DFT results

At the SevenNet-0 (machine-learned potential) level, neutral antisite aluminum on the yttrium sublattice (AlY) in Al2YGe2 in P-3m1, no. 164 (30-atom cell, from the pure elements) shows a defect formation energy of 2.65 eV.
Measurements on AlN (P63mc) find an ionisation energy of 9.5 eV (air-exposed epitaxial film, unchanged after sputter and anneal, synchrotron ARUPS). At the PBE+D4 level, the (001) surface of AlN in Fm-3m (16.2 Å film) shows an ionization energy of 4.83 eV.
At the SevenNet-0 (machine-learned potential) level, VHfS4 in C2/m, no. 12 (remark: doubtful: it includes the strain energy of another functional's geometry) shows an energy of formation of -1.15 eV/atom.
At the r²SCAN level, the (100) surface plane of ScBSe3 in I-4m2, no. 119 (7.2 Å film) (remark: doubtful: the gap is so narrow that the bands may be crossed or inverted) shows a calculated band gap of 0.13 eV.
At the PW91 level, a silicon substitutional on gallium (SiGa) (next to 3 As and 1 Sb) in GaIn2SbAs2 in P3m1, no. 156 (1 in 6) (remark: doubtful) shows a net spin moment of the cell of 0.455 μB and a largest spin moment on one atom of 0.065 μB.
According to GGA-PBEsol, Mo2TaSbN2 in P4mm, no. 99 has a calculated band gap of 0.00 eV.
Experimentally, MgZn3O4 (alloy, P63mc) has a band gap of 3.83 eV (film, optical absorption). At the PBE+D3 level, the (010) surface of MgZn3O4 in Amm2 (7.9 Å film) (remark: doubtful: the gap is so narrow that the bands may be crossed or inverted) shows a calculated smallest direct gap of 0.085 eV.
According to GGA-PBEsol, the (0001) surface plane of β-Ge3N4 in P63/m, no. 176 (6.2 Å film) has a calculated band gap of 1.22 eV.
According to RPBE+D3, a sheet of Janus SnSSe in P3m1, no. 156 (3 layers) (remark: doubtful) has an electron affinity of 4.88 eV.
According to r²SCAN, Sn2NaAs2 in C2/m, no. 12 (remark: doubtful) has a density of states within about 0.4 eV of the Fermi level of 0.254 states/eV per atom.
At the rSCAN level, a sulfur substitutional on nitrogen (SN) (site 2 of 2) in Al5ScN6 in C2/m, no. 12 (1 in 18) (remark: doubtful: it includes the strain energy of another functional's geometry) shows a substitution energy of 5.36 eV.
According to MS2, the (10-10) surface plane of Ag2F in P-3m1, no. 164 (10.0 Å film) has a density of states within about 0.2 eV of the Fermi level of 0.102 states/eV per atom.